{"formula": "MgLi₂I₄", "sg": "C2/m, no. 12", "xc": "DFT-HSE06", "theoretical band gap [eV]": 4.25}
{"formula": "CuBSSe", "sg": "I2₁2₁2₁, no. 24", "xc": "PBE0", "theoretical band gap [eV]": 3.28}
{"formula": "InBNAs", "sg": "R3m, no. 160", "xc": "WC", "near-Fermi-level density of states (DOS, window half-width ≈ 0.2 eV) [states/eV per atom]": 0.047}
{"formula": "Pt2AgAu5", "sg": "I4/mmm", "case": "-3% uniaxial strain along [110], other dimensions held", "xc": "PET-OMAD-S (machine-learned potential)", "frequency of the lowest Γ-point optical mode (negative values denote imaginary frequencies) [cm-1]": 71.17}
{"formula": "NiCu₃PdSc", "sg": "R3m, no. 160", "xc": "DFT-HSE06", "near-Fermi-level density of states (DOS, window half-width ≈ 0.4 eV) [states/eV per atom]": 0.348, "Γ-point frequency of the computational cell's topmost phonon branch [cm-1]": 338.9, "ΔE_mix vs. F-43m ScPdNi₄ and F-43m ScPdCu₄ [meV atom⁻¹]": -23.14}
{"formula": "AgCuZrMg", "sg": "F-43m, no. 216", "case": "in the MgZrAuAg lattice", "xc": "r2SCAN+SOC", "near-Fermi-level density of states (DOS, window half-width ≈ 0.2 eV) [states/eV per atom]": 0.494, "average Fermi velocity [10⁵ m/s]": 4.822}
{"formula": "EuPo", "sg": "Fm-3m", "xc": "DFT-r2SCAN", "V/N [Å³ per atom]": 38.1, "observed": "volume = 37.93 Å³/atom (diffraction)"}
{"formula": "ordered Hf₀.₈Zr₀.₂", "sg": "I4/m, no. 87", "case": "in the Sc₄Zr lattice", "xc": "HISS", "theoretical band gap [eV]": 0.00}